Computed values

CrReO4 in C2/m, monoclinic
functional: PBE+U
largest spin moment on one atom: 2.890 μB
experiment: ordered moment = 1.91 μB (for Cr, 2 K, neutron powder diffraction)